First-principles data

A15 V$_{3}$Ge in Pm$\bar{3}$n, [001]–[110] shear strain: +1.12%; LDA; theoretical E$_{gap}$: 0.0 eV; vs measured: unstrained V3Ge (Pm-3n): band gap = 0 eV (a metal, no gap)